{"formula": "2H-WS₂", "sg": "P6₃/mmc", "case": "[112̄0], [0001] shear strain component = +2.25%", "xc": "GFN1-xTB (tight binding)", "remark": "doubtful: it relaxed to a cell whose proportions differ from the given one's by over 8%", "lowest q = 0 optical phonon frequency ν_opt (minus sign if imaginary) [1/cm]": 21.98}
{"formula": "tetragonal FePb₂", "sg": "I4/mcm", "xc": "GGA-PBEsol", "c13 [GPa]": 45.96, "c33 [GPa]": 134.4, "c44 [GPa]": 32.02, "maximum local spin moment [μB]": 2.531, "polycrystalline Poisson's ratio ν (Hill average)": 0.270, "longitudinal sound velocity vl (polycrystalline) [km s⁻¹]": 3.108}
{"formula": "trigonal Zr₂Sn₃S₁₀", "sg": "P3̄m1", "xc": "HISS", "theoretical Eg [eV]": 2.17}
{"formula": "perovskite KZnF₃", "sg": "Pm3̄m", "case": "under an applied pressure of 15 GPa", "xc": "HSE", "theoretical Eg^dir [eV]": 9.163}
{"formula": "tetragonal InGa₂AlSb₄", "sg": "I4̄", "xc": "MS-B86bl", "V/N [Å³/atom]": 30.9}
{"formula": "orthorhombic Zn₂SnO₄", "sg": "Imma", "xc": "MACE-MPA-0 (machine-learned potential)", "formation energy per atom [eV atom⁻¹]": -1.53}
{"formula": "D03 Fe₃Ga", "xc": "TM", "magnetization M [Bohr magnetons per atom]": 1.68}
{"formula": "4H-Ge", "sg": "P6₃/mmc", "case": "-1.6% uniaxial strain parallel to [112̄0]", "measured": "unstrained Ge (4-layer polytype, P63/mmc): a = 3.99, c = 13.107 Å (powder X-ray diffraction refinement); unstrained Ge (diamond cubic, Fd-3m): density 5.36 g/cm³", "xc": "HSE", "lattice parameter a [Å]": 4.008, "cell parameter along the c axis [Å]": 13.19, "calculated density [g cm⁻³]": 5.314, "mean nearest-neighbour (NN) spacing [Å]": 2.444, "shortest Ge–neighbor distance in the first coordination shell [Å]": 2.444, "first-shell Ge bond distance (max.) [Å]": 2.475}
{"formula": "trigonal Al₆P₃AsSb₂", "sg": "P3m1", "xc": "r²SCAN", "lattice parameter a [Å]": 4.045, "cell parameter along the c axis [Å]": 20.06, "calculated density [g cm⁻³]": 3.349, "mean nearest-neighbour (NN) spacing [Å]": 2.449, "shortest Sb–neighbor distance in the first coordination shell [Å]": 2.571, "first-shell Sb bond distance (max.) [Å]": 2.664}
{"formula": "tetragonal Cd₂GeO₄", "sg": "I4̄2m", "xc": "HSE", "c13 [GPa]": 67.08, "c33 [GPa]": 73.49, "c44 [GPa]": 26.11, "polycrystalline Poisson's ratio ν (Hill average)": 0.378, "longitudinal sound velocity vl (polycrystalline) [km s⁻¹]": 4.447, "S-wave velocity of the polycrystalline material [km s⁻¹]": 1.972}
{"formula": "IrAlO4", "sg": "I41md", "xc": "rMS-RPBEl", "density of states N(E) averaged over approximately EF ± 0.4 eV [states/eV per atom]": 0.319}
{"formula": "rhombohedral Al₇As₅Sb₂", "sg": "R3m", "case": "under an applied pressure of 6 GPa", "xc": "PET-OMat-S (machine-learned potential)", "remark": "without LO-TO splitting", "maximum zone-center phonon frequency (no LO-TO splitting) [1/cm]": 401}